DFT (r2SCAN) run on ordered Mg0.5Cd0.5As2 [No. 17], superlattice with a 2 + 2 repeat finished: density = 4.871 g/cm³, mean distance to the nearest neighbour = 2.529 Å, lattice constant a = 4.655 Å, lattice constant b = 7.957 Å, lattice constant c = 8.035 Å, mean distance from Cd to its 4 nearest neighbours = 2.715 Å
DFT (r2SCAN) run on Sr2AuCuAs2 [P-6m2] finished: density = 6.840 g/cm³, mean distance to the nearest neighbour = 2.787 Å, lattice constant a = 4.388 Å, lattice constant c = 8.527 Å, mean distance from the Au site to its 3 nearest neighbours = 2.533 Å
DFT (r2SCAN) run on Pt6SnSb [No. 225] finished: density = 17.78 g/cm³, mean distance to the nearest neighbour = 2.856 Å, lattice constant a = 8.078 Å, mean distance from the Pt site to its 12 nearest neighbours = 2.856 Å
DFT (r2SCAN) run on Ga2GeSe [I-42d] finished: density = 5.086 g/cm³, mean distance to the nearest neighbour = 2.456 Å, lattice constant a = 5.729 Å, lattice constant c = 11.58 Å, mean distance from Ge to its 4 nearest neighbours = 2.420 Å
DFT (r2SCAN) run on SnCd5S2Te4 [No. 8] finished: density = 6.609 g/cm³, mean distance to the nearest neighbour = 2.807 Å, lattice constant b = 4.229 Å, lattice constant c = 8.470 Å, β of the conventional cell = 103.6 °, mean distance from the Cd site to its 6 nearest neighbours = 2.975 Å
DFT (r2SCAN) run on wurtzite MgTe finished: density = 3.739 g/cm³, mean distance to the nearest neighbour = 2.797 Å, lattice constant a = 4.573 Å, lattice constant c = 7.451 Å, shortest distance from Mg to another atom = 2.797 Å [experiment: density = 3.86 g/cm³ (hexagonal), a = 4.53, c = 7.406 Å (wurtzite, 300 K)]
DFT (r2SCAN) run on In2Ga3N3Sb2 [R3m] finished: density = 6.434 g/cm³, mean distance to the nearest neighbour = 2.264 Å, lattice constant a = 3.259 Å, lattice constant c = 60.98 Å, mean distance from the N site to its 4 nearest neighbours = 2.020 Å
DFT (r2SCAN) run on Mn10PbSi [No. 12] finished: density = 7.033 g/cm³, mean distance to the nearest neighbour = 2.700 Å, lattice constant a = 8.039 Å, lattice constant b = 8.038 Å, lattice constant c = 6.072 Å, β of the conventional cell = 109.2 °
DFT (r2SCAN) run on YLuCo4Ge4 [No. 65] finished: density = 8.592 g/cm³, mean distance to the nearest neighbour = 2.453 Å, lattice constant a = 5.519 Å, lattice constant b = 10.03 Å, lattice constant c = 5.518 Å, mean distance from Y to its 16 nearest neighbours = 3.110 Å
DFT (r2SCAN) run on AgVGe [No. 129] finished: density = 7.824 g/cm³, mean distance to the nearest neighbour = 2.593 Å, lattice constant a = 3.888 Å, lattice constant c = 6.500 Å, mean distance from the Ag site to its 9 nearest neighbours = 2.836 Å
DFT-PBEsol run on Pb3CaTe4 [No. 65] finished: density = 7.360 g/cm³, mean distance to the nearest neighbour = 3.192 Å, lattice constant a = 9.086 Å, lattice constant b = 12.84 Å, lattice constant c = 4.532 Å, mean distance from the Ca site to its 6 nearest neighbours = 3.175 Å
DFT (r2SCAN) run on Co4Ni3Pt3Cu2 [No. 139] finished: density = 12.85 g/cm³, mean distance to the nearest neighbour = 2.547 Å, lattice constant a = 3.635 Å, lattice constant c = 21.98 Å, mean distance from Pt to its 12 nearest neighbours = 2.577 Å, mean distance from Ni to its 12 nearest neighbours = 2.577 Å
DFT (r2SCAN) run on Ga5N2As3 [Imm2] finished: density = 5.702 g/cm³, mean distance to the nearest neighbour = 2.137 Å, lattice constant a = 3.680 Å, lattice constant b = 18.78 Å, lattice constant c = 5.069 Å, mean distance from the As site to its 4 nearest neighbours = 2.401 Å
DFT (r2SCAN) run on Ta2TiN3 [No. 190] finished: density = 11.34 g/cm³, mean distance to the nearest neighbour = 2.064 Å, lattice constant a = 5.161 Å, lattice constant c = 5.734 Å, mean distance from the Ti site to its 6 nearest neighbours = 2.141 Å
DFT (r2SCAN) run on MoRh2 [No. 194] finished: density = 11.51 g/cm³, mean distance to the nearest neighbour = 2.561 Å, lattice constant a = 4.320 Å, lattice constant c = 5.389 Å, mean distance from the Mo site to its 11 nearest neighbours = 2.716 Å
DFT (r2SCAN) run on NiCd [No. 62] finished: density = 9.591 g/cm³, mean distance to the nearest neighbour = 2.643 Å, lattice constant a = 5.017 Å, lattice constant b = 4.382 Å, lattice constant c = 5.390 Å, mean distance from the Ni site to its 12 nearest neighbours = 2.750 Å
DFT (r2SCAN) run on Zr2InN [No. 166] finished: density = 7.394 g/cm³, mean distance to the nearest neighbour = 2.488 Å, lattice constant a = 3.282 Å, lattice constant c = 22.48 Å, mean distance from the Zr site to its 3 nearest neighbours = 2.274 Å [experiment: Zr2InN (hexagonal, P63/mmc): density = 7.53 g/cm³ (X-ray density)]
DFT (r2SCAN) run on ZrTiTa2Si2 [I4mm] finished: density = 8.868 g/cm³, mean distance to the nearest neighbour = 2.702 Å, mean distance from Zr to its 5 nearest neighbours = 2.744 Å, mean distance from Ti to its 5 nearest neighbours = 2.745 Å
DFT-PBEsol run on CuAl2 [No. 71] finished: density = 4.549 g/cm³, mean distance to the nearest neighbour = 2.669 Å, lattice constant a = 2.727 Å, lattice constant b = 3.708 Å, lattice constant c = 8.484 Å, mean distance from the Cu site to its 10 nearest neighbours = 2.680 Å [experiment: CuAl2 (θ, tetragonal, I4/mcm): density = 4.34 g/cm³]
DFT-PBEsol run on YNiRh [No. 187] finished: density = 7.826 g/cm³, mean distance to the nearest neighbour = 2.562 Å, lattice constant a = 4.065 Å, lattice constant c = 3.715 Å, mean distance from the Rh site to its 3 nearest neighbours = 2.347 Å
DFT (r2SCAN) run on ZrTaMo2Ge2 [No. 99] finished: density = 10.00 g/cm³, mean distance to the nearest neighbour = 2.686 Å, lattice constant a = 3.745 Å, lattice constant c = 7.211 Å, mean distance from the Mo site to its 8 nearest neighbours = 2.679 Å
HSE06+D3 run on MgSiS3 [No. 148] finished: density = 2.844 g/cm³, mean distance to the nearest neighbour = 2.323 Å, lattice constant a = 5.963 Å, lattice constant c = 16.90 Å, mean distance from the Mg site to its 3 nearest neighbours = 2.484 Å
DFT-PBEsol run on ordered Sc0.5In0.5N [No. 51] finished: density = 5.598 g/cm³, mean distance to the nearest neighbour = 2.128 Å, lattice constant a = 4.620 Å, lattice constant b = 3.729 Å, lattice constant c = 6.466 Å, mean distance from the In site to its 4 nearest neighbours = 2.217 Å
DFT-PBEsol run on In2Ni2Te [No. 187] finished: density = 7.989 g/cm³, mean distance to the nearest neighbour = 2.643 Å, lattice constant a = 3.971 Å, lattice constant c = 7.223 Å, mean distance from the In site to its 9 nearest neighbours = 2.877 Å
DFT (r2SCAN) run on Mn2GaC [No. 12] finished: density = 6.998 g/cm³, mean distance to the nearest neighbour = 2.155 Å, lattice constant a = 4.977 Å, lattice constant b = 2.874 Å, lattice constant c = 6.571 Å, β of the conventional cell = 104.7 ° [experiment: Mn2GaC (P63/mmc): density = 6.96 g/cm³ (theoretical density from lattice parameters)]
DFT (r2SCAN) run on Cu2YGaS4 [I-4] finished: density = 4.131 g/cm³, mean distance to the nearest neighbour = 2.343 Å, lattice constant a = 5.430 Å, lattice constant c = 11.29 Å, mean distance from the Y site to its 4 nearest neighbours = 2.604 Å
DFT (r2SCAN) run on OsB [P-6m2] finished: density = 16.10 g/cm³, mean distance to the nearest neighbour = 2.200 Å, lattice constant a = 2.888 Å, lattice constant c = 2.871 Å, mean distance from the Os site to its 6 nearest neighbours = 2.200 Å [experiment: a = 2.876, c = 2.871 Å (experimental value quoted from the source's ref. 10)]
DFT (r2SCAN) run on LiIrS2 [No. 164] finished: density = 6.883 g/cm³, mean distance to the nearest neighbour = 2.459 Å, lattice constant a = 3.613 Å, lattice constant c = 5.618 Å, mean distance from the Li site to its 8 nearest neighbours = 2.687 Å
DFT (r2SCAN) run on CdPbSeTe [P3m1] finished: density = 5.918 g/cm³, mean distance to the nearest neighbour = 2.847 Å, lattice constant a = 4.516 Å, lattice constant c = 16.71 Å, mean distance from the Pb site to its 4 nearest neighbours = 3.031 Å
DFT (r2SCAN) run on Zr3Bi [No. 194] finished: density = 8.720 g/cm³, mean distance to the nearest neighbour = 3.132 Å, lattice constant a = 6.345 Å, lattice constant c = 5.273 Å, mean distance from the Bi site to its 12 nearest neighbours = 3.200 Å
DFT (r2SCAN) run on MgBe2P2 [No. 164] finished: density = 2.430 g/cm³, mean distance to the nearest neighbour = 2.300 Å, lattice constant a = 3.644 Å, lattice constant c = 6.196 Å, mean distance from the P site to its 4 nearest neighbours = 2.211 Å [experiment: a = 3.65, c = 6.222 Å (Guinier X-ray powder diffraction)]
DFT (r2SCAN) run on ordered Cd0.6Mg0.4Te [No. 44] finished: density = 4.906 g/cm³, mean distance to the nearest neighbour = 2.814 Å, lattice constant a = 4.616 Å, lattice constant b = 23.03 Å, lattice constant c = 6.519 Å, mean distance from the Mg site to its 4 nearest neighbours = 2.801 Å